Simulation summary

In the lab, unstrained Si3N4 (P63/m) shows a volume of 10.42 Å³/atom (diffraction).
Q: What does GGA-PBEsol give for willemite-II Si3N4 (I-43d) (-1.5% uniaxial strain along [111])?
A: The atomic volume is 10 A^3/atom.

Q: What does GGA-PBE give for HfTiNi2Sn2 (Pmn21) (+3% biaxial strain in the (100) plane)?
A: The lattice parameter a is 4.182 angstrom, the unit-cell edge length b is 8.789 angstrom, the cell length c is 6.230 angstrom, the density ρ is 8.429 g/cm3, the avg. NN distance rNN is 2.611 angstrom and the minimum distance from Hf to its nearest neighbors is 2.619 angstrom.

Task: estimate the LDA result for Al2InN6Sc3 (Cm).
Answer: theoretical Eg^dir 1.142 eV

Measurements on GeS0.25Se0.75 (alloy, Pnma) find a band gap of 1.27 eV (nanostructure, diffuse reflectance).
Q: What does LDA give for ordered GeS0.25Se0.75 (Pm) (-1% biaxial strain parallel to (001))?
A: The theoretical E_gap is 0.3 eV.